{"compound": "alpha-CsCl", "space_group": "Pm-3m", "method": "DFT (PBEsol)", "remark": "without LO-TO splitting", "highest optical phonon frequency at Γ [cm^-1]": 94, "lab value": "CsCl (Pm-3m): highest zone-centre phonon = 101 cm⁻¹ (film, far-infrared transmission)"}
{"compound": "Ge₂SbGaTe₅", "space_group": "P3m1", "system": "+1.6% biaxial strain in the (0001) plane, other dimensions held", "method": "DFT (PBE)", "mean density of states in a window of roughly ±0.2 eV centred on EF [states/eV per atom]": 0.259}
{"compound": "Sr₂OTe", "space_group": "R-3m", "method": "DFT (PBE)", "remark": "without LO-TO splitting", "highest optical phonon frequency at Γ [cm^-1]": 238}
{"compound": "AuScC₂", "space_group": "P4/nmm", "method": "PET-OMat-S (machine-learned potential)", "remark": "without LO-TO splitting", "highest optical phonon frequency at Γ [cm^-1]": 1458}